Calculations on rhombohedral barium titanate in R3m with r2SCAN yield a volume per atom of 13.0 Å3/atom. In the lab, it shows a volume of 12.85 Å³/atom (diffraction).
Calculations on VCr2Sn in Ama2 with PBE yield a volume per atom of 14.8 Å3/atom.